DFT (r2SCAN) predicts that Sr3Fe2TiO9 (P4/mmm) has a MFA critical temperature T_c of 762 K and a Weiss temperature of 762 K.

HSE06+SOC gives the In0.25Al0.75As0.375P0.625–AlxGa1−xAs (x = 0.5) heterointerface, pseudomorphic on In0.5625Al0.4375P(001) a CBM of Al0.5Ga0.5As relative to In0.25Al0.75As0.375P0.625 of 0.293 eV.

r2SCAN+SOC predicts that MnAu (P4/mmm) has a local orbital moment on Mn for spin quantisation along the c axis of 0.011 μB and an orbital moment μ_L of Mn for spins parallel to the a axis of -0.009 μB.

HSE06+SOC gives electrons in CdZn4Te5 (P3m1) a peak thermoelectric power factor per relaxation time at 300 K of 1.6 ×10¹⁰ W/(m K² s), a peak thermoelectric power factor per relaxation time at 600 K of 9.4 ×10¹⁰ W/(m K² s) and a peak thermoelectric power factor per relaxation time at 900 K of 29 ×10¹⁰ W/(m K² s).

DFT (r2SCAN) predicts that the 197Au Mössbauer spectrum of Mg4AuBi (P4/mmm) has a quadrupolar splitting for Au of -1.64 mm/s, a V_zz(Au) of -15.5 ×10²¹ V/m² and an Au-site field-gradient asymmetry parameter of 0.00.

DFT (r2SCAN) gives the 193Ir Mössbauer spectrum of Sr6IrAu2 (Pnnm) a quadrupolar splitting for Ir of 0.20 mm/s, a V_zz(Ir) of 1.27 ×10²¹ V/m² and an Ir-site field-gradient asymmetry parameter of 0.46.

hybrid DFT (HSE06) predicts that TlFeVS3 (P2_1/m) has a calculated minimum vertical gap between the valence and conduction bands of 1.32 eV and a calculated energy gap including spin-orbit interaction of 1.24 eV.

MS2 gives PdIn (Pm-3m) a formation energy from the elements of -0.6 eV atom⁻¹. Measurements on it find a formation enthalpy of -122.8 kJ/mol (powder, 320 K, liquid-tin solution calorimetry).